DFT results

## ordered Sc0.75Al0.25N (#65)
HSE12s results
calculated Eg (direct): 1.504 eV

## InGaN2 (R3m)
PBEsol+D3(BJ) results
calculated Eg (direct): 0.241 eV
expt.: In0.5Ga0.5N (alloy, wurtzite, P63mc): band gap 1.75 eV (film, 295 K, optical absorption)

## ordered MgSe0.25Te0.75 (#121), -0.8% (001) biaxial strain
DFT-HSE06 results
calculated Eg (direct): 3.107 eV

## VFe4AlSi2 (#166), -2.25% (10-10) biaxial strain, out-of-plane dimension fixed
DFT-HSE06 results
calculated Eg (direct): 1.713 eV
E(ε) − E(0): 24.14 meV per atom
average in-plane normal stress (+ tensile, − compressive): -17.23 GPa

## SiP (#166), +2% (0001) biaxial strain
BLYP+D3 results
calculated Eg (direct): 1.183 eV
expt.: unstrained SiP (Cmc21): band gap 1.71 eV

## wolframite-type ScNbO4 (#13), -1% [001] uniaxial strain
DFT-HSE06 results
calculated Eg (direct): 5.268 eV
E(ε) − E(0): 0.820 meV per atom
uniaxial normal stress (compression negative): -2.260 GPa
expt.: unstrained ScNbO4 (monoclinic wolframite-type, P2/c): band gap 4.8 eV (powder, UV-vis diffuse reflectance)

## ordered Mg0.5Zn0.25Cd0.25Se (#8)
SOGGA results
calculated Eg (direct): 1.528 eV

## Pb2Sn2S3Se (R-3m)
DFT (LDA) results
remark: doubtful: the k-points may have missed a band edge, or a crossing of bands
calculated Eg (direct): 0.401 eV

## SrSO4 (#141)
AM05 results
calculated Eg (direct): 5.744 eV

## ZnS (#156)
HISS results
calculated Eg (direct): 3.962 eV
expt.: ZnS (sphalerite, F-43m): band gap 3.6 eV (at Γ)

## Ga4NAs2Sb (I-42m), at 0.5 GPa
TASK results
calculated Eg (direct): 0.977 eV

## BaAg2SnS4 (I222), -3.6% uniaxial strain along [010], other dimensions held
DFT-HSE06 results
calculated Eg (direct): 2.076 eV
E(ε) − E(0): 4.623 meV per atom
uniaxial normal stress (compression negative): -1.757 GPa